Simulation summary

## VO (vanadium(II) oxide) [Pmmn, No. 59], temperature: 300
DFT-r2SCAN results
Γ_4ph/Γ_total of heat-carrying phonons at 300 K (r2SCAN, BTE): 5.9 %
phonon MFP at 50% of cumulative κ_L at 300 K from the Boltzmann transport equation with r2SCAN: 54.0 nm

## cubic indium monoarsenide [F-43m, No. 216], (331) face
r2SCAN+rVV10 results
surface energy per unit area: 0.89 J m⁻²
expt.: InAs (F-43m): surface energy 0.43 J/m² (single crystal, (110) face, indentation)

## LaInBiSb [P21/m]
r2SCAN+rVV10 results
bulk modulus K: 55 GPa

## Mg₃Nb₆O₁₁ [P-3m1, No. 164]
DFT-r2SCAN results
bulk modulus K: 197 GPa

## Mg7Mn3V3O13 [R3]
DFT-HSE06 results
calculated smallest direct band-gap energy E_g,dir: 2.44 eV

## In₃SnO₆ [R-3, No. 148]
r2SCAN+rVV10 results
bulk modulus K: 74 GPa

## Mg2Cu2Be15 [R-3m]
DFT-r2SCAN results
magnetization M: 0.00 Bohr magnetons per atom

## ScAlTeO₆ [P4₂nm, No. 102]
DFT-r2SCAN results
average volume per atom: 10.7 Å³ per atom

## monoclinic silver antimony disulfide [C2/c, No. 15]
r2SCAN+rVV10 results
calculated smallest direct band-gap energy E_g,dir: 1.63 eV
expt.: band gap 1.7 eV (miargyrite)

## WMoS4 [P-3m1]
r2SCAN+rVV10 results
magnetization M: 0.00 Bohr magnetons per atom

## Ruddlesden–Popper Sr₃V₂O₇ [I4/mmm, No. 139]
DFT-r2SCAN results
average volume per atom: 12.4 Å³ per atom

## double perovskite barium indium tantalate
DFT-r2SCAN results
magnetization M: 0.00 Bohr magnetons per atom

## CsCo2P2 [I4/mmm], (001) surface
DFT-r2SCAN results
work function: 1.52 eV

## YIn₆HfO₁₂ [R-3, No. 148]
DFT-r2SCAN results
average volume per atom: 13.6 Å³ per atom

## CaTiCl₆ [P321, No. 150]
r2SCAN+U+rVV10 results
formation energy per atom: -2.07 eV per atom

## Sc₂MoC₂N [P6₃/mmc, No. 194], (10-13) face
DFT-r2SCAN results
surface energy per unit area: 2.01 J m⁻²

## Sc₃MgN [Pm-3m, No. 221]
DFT-r2SCAN results
formation energy per atom: -0.89 eV per atom

## CoFe₃Rh₈O₁₆ [P-4m2, No. 115], gap: HSE06, wavelength: 496, thickness: 200
r2SCAN+U with independent particles and HSE06's gap results
variation of the optical absorption onset with polarisation: 0.05 eV
absorption coefficient at 496 nm: 10.33 per μm
photovoltaic efficiency limit for an absorber thickness of 200 nm: 18.9 %
ion-clamped dielectric constant within the independent-particle approximation (IPA): 6.93

## Cd₂ZnGaSi₂As₅S [P1, No. 1]
HSEsol results
formation energy per atom: -0.34 eV per atom

## NaMnAs [P4/nmm], temperature: 300
Boltzmann equation in r2SCAN results
remark: without scattering by spins
r2SCAN BTE lattice thermal conductivity at 300 K, averaged over x, y and z: 4.47 W/m·K
r2SCAN phonon thermal conductivity κ_ph in the direction of poorest heat conduction at 300 K: 2.41 W/m·K
κ_L,max/κ_L,min (r2SCAN, 300 K): 2.3

## ordered NiIn₀.₅Ga₀.₅ [Pmm2, No. 25]
DFT-r2SCAN results
volumetric mass density: 8.16 g/cm3
signed distance to the hull of all other phases (positive above): 14 meV atom⁻¹
cohesive energy: 3.92 eV per atom
total density of states (TDOS) at E_F: 0.44 per eV per atom

## ordered Hg₀.₅Cd₀.₅As₂ [F222, No. 22]
r2SCANh results
average volume per atom: 25.5 Å³ per atom

## GeTe₂S₈O₁₈F₆ [P-1, No. 2]
HSE06+D3 results
calculated electronic band gap: 2.15 eV

## Ga8Te7Se5 [Pm], (11-1) surface
r2SCAN+rVV10 results
remark: perhaps lowered by a distortion
surface energy per unit area: 0.52 J m⁻²

## BiSiTe₃ [R-3, No. 148], (0001) face
r2SCAN+rVV10 results
surface energy per unit area: 0.14 J m⁻²

## LiBa2AlS4 [P21/m]
DFT-r2SCAN results
bulk modulus K: 46 GPa

## LiBO₂ (lithium metaborate) [Pna2₁, No. 33]
DFT-r2SCAN results
volumetric mass density: 2.88 g/cm3
signed distance to the hull of all other phases (positive above): -27 meV atom⁻¹
cohesive energy: 5.93 eV per atom
expt.: LiBO2 (phase not stated): density 2.18 g/cm³ (298 K, monoclinic)

## ScZr3CN3 [Pm-3m]
DFT-r2SCAN results
shear modulus of elasticity: 183 GPa
Young modulus: 441 GPa

## TmBiO₃ [R-3, No. 148]
the Hubbard-I limit (on PBEsol, with multiplets scaled to measurement) results
f-ion oxidation state (Hubbard-I): 3
valence-band-to-f charge-transfer energy in the Hubbard-I approximation: 4.8 eV

## antiperovskite Li₃HTe, temperature: 900, bands: hse06, carriers: holes, doping: 19
AMSET without the carriers' screening of phonons (r2SCAN's bands fitted to HSE06's, with spin-orbit coupling) results
AMSET-predicted Seebeck coefficient α at n_h = 10¹⁹ cm⁻³ and T = 900 K: 450 μV K⁻¹
p-type PF_max (AMSET, 900 K): 16.2 μW/(cm K²)
(S²σ)_max for hole doping along the highest-PF axis (AMSET, T = 900 K): 16.2 μW/(cm K²)
AMSET peak σS² along the most favorable axis divided by σS² along the least favorable axis at equal p-type doping and 900 K: 1.0
dimensionless figure of merit at 900 K, optimized over hole concentration, for an assumed phonon thermal conductivity: 0.78

## AsSe (arsenic monoselenide) [Cmcm, No. 63]
r2SCAN, for the best-conducting or the mean polarisation results
lowest plasmon resonance energy (max-conductivity or avg. polarization): 7.38 eV

## Tm₅As₂S₄ [P2/m, No. 10]
DFT-r2SCAN results
bulk modulus K: 75 GPa